Simulation summary

A sheet of Sb2STe2 (No. 160) (1 layer) was studied in LDA (remark: doubtful), where its EA equals 4.25 eV. The (001) surface plane of monoclinic InNbO4 (10.3 Å film) was studied in PBEsol, where its calculated energy band gap equals 2.62 eV. C replacing N (site 6 of 6) in InGa5N6 (No. 6) (16.7% C) was studied in PBE, where its cell parameter a equals 5.763 Å, its lattice constant b equals 3.247 Å, its c-axis length equals 8.117 Å, its mean distance between the dopant and its 4 nearest neighbours equals 2.035 Å and its per-atom volume change ΔV/V_0 equals 1.695 %. Cu substituting for Li (site 2 of 2) in Li2ZrTeO6 (R3) (1 in 8) was studied in HSEsol, where its calculated largest energy gap near the Fermi level equals 2.461 eV and its calculated energy gap between occupied and unoccupied states equals 2.461 eV. Measurements on undoped Li2ZrTeO6 (R3) find a band gap of 4.06 eV. A neutral Se vacancy in CdHgSeTe (P3m1) (36-atom cell) was studied in HSE06, where its calculated largest energy gap near the Fermi level equals 1.111 eV and its calculated energy gap between occupied and unoccupied states equals 1.111 eV. HfTiS2Se2 (No. 6) was studied in PBE+D3(BJ) (remark: doubtful), where its electronic DOS in a window of about ±0.4 eV centered on the Fermi energy equals 0.196 states/eV per atom. The (11-20) surface plane of alpha-LiAlO2 (8.5 Å film) was studied in PBE+D3(BJ) (remark: doubtful: it includes the strain energy of another functional's geometry), where its surface energy per unit area equals 2.45 J/m². The (100) surface plane of RuNiSi2 (No. 31) (6.0 Å film) was studied in r2SCAN, where its calculated energy band gap equals 0.00 eV. Within PBE, Bi replacing Se (site 5 of 8) in TaWMo2Se8 (No. 156) (1 in 24) is found to have an electronic DOS in a window of about ±0.4 eV centered on the Fermi energy of 0.193 states/eV per atom. Within PBE, bcc Ta is found to have a cell volume per atom of 18.2 Å³/atom. As measured, it has a volume of 18.01 Å³/atom (diffraction). Within PBE, Zn replacing Co in Fe2Co2PtNi3 (No. 99) (1 in 8) is found to have a cell parameter a of 3.633 Å, a c-axis length of 7.208 Å, a mean distance between the dopant and its 12 nearest neighbours of 2.593 Å and a per-atom volume change ΔV/V_0 of 0.716 %. Within PBEsol, the (010) surface of Pt2GeSi (Pmc21) (6.0 Å film) is found to have an electronic DOS in a window of about ±0.2 eV centered on the Fermi energy of 0.539 states/eV per atom.